Calculated properties

According to r2SCAN meta-GGA, K2Pt2Bi (Immm) has a mean atomic volume of 28 Å^3/atom.

According to r2SCAN+U, SnMnCa2O6 (#14) has a mean atomic volume of 11 Å^3/atom.

According to r2SCAN meta-GGA, Ni3Ca2Ge2Si2 (#115) has a crystallographic density Dx of 4.94 g/cm^3, an E_compound − E_competing phases of 81 meV atom⁻¹, a crystal binding energy relative to isolated atoms of 4.45 eV atom⁻¹ and an electronic density of states at the Fermi level N(EF) of 0.51 per eV per atom.

At the r2SCAN meta-GGA level, In3Ho5 (#193) (remark: 4f moments left out) shows a total magnetic moment per atom of 0.0 Bohr magnetons per atom.

In experiments on Rb2CuCl4 (Cmce), the volume is 28.70 Å³/atom (diffraction). At the GGA-PBE level, rubidium tetrachlorocuprate (Rb2CuCl4) (#64) shows a mean atomic volume of 30 Å^3/atom.

As measured, YH2 (Fm-3m) has a density of 4.29 g/cm³ (fcc). At the r2SCAN meta-GGA level, δ-yttrium dihydride (#225) shows a crystallographic density Dx of 4.29 g/cm^3, a crystal binding energy relative to isolated atoms of 3.73 eV atom⁻¹ and an electronic density of states at the Fermi level N(EF) of 0.216 per eV per atom.

At the r2SCAN meta-GGA level, NiCrO5P (#15) shows a maximum on-site magnetic moment of 2.41 Bohr magnetons, a magnetisation μ0M of 0.14 T and an energy gain of the FM state over the most stable alternative spin configuration of -25 meV per magnetic atom.

According to r2SCAN meta-GGA, AlFe4V2Si (#166) has a maximum on-site magnetic moment of 1.00 Bohr magnetons, a magnetisation μ0M of 0.00 T, an absolute value of the spin polarization at EF of 0.0 % and an energy gain of the FM state over the most stable alternative spin configuration of -8 meV per magnetic atom.